Simulation summary

BaHfO6PbSr in F-43m
functional: LAK
theoretical energy band gap: 2.75 eV

Al5AsP4 in R3m
functional: B3LYP
theoretical energy band gap: 2.67 eV

zinc blende AlP in F-43m, at 3 GPa
functional: GW (G0W0@PBE)
theoretical energy band gap: 2.25 eV
measured: AlP (F-43m) at ambient pressure: band gap 2.45 eV (300 K, indirect absorption edge)

SnGeBi2Te5 in Cm
functional: HSE06 hybrid DFT
theoretical energy band gap: 0.00 eV

O2Si in P6222, biaxially strained by +0.5% in the (0001) plane
functional: PBE0@PBE
theoretical energy band gap: 8.20 eV
measured: unstrained O2Si (phase not stated): band gap 9.0 eV (indirect)

MoTe2, atomically thin sheet, isotropic in-plane strain of +0.5%
functional: GGA-PBEsol
theoretical energy band gap: 1.16 eV

BIn2Sb3 in Imm2, -2.4% strain applied along the [001] axis
functional: r2SCAN meta-GGA
theoretical energy band gap: 0.00 eV

Cr2NbO8Ti in Cmmm
functional: r2SCAN meta-GGA
theoretical energy band gap: 0.00 eV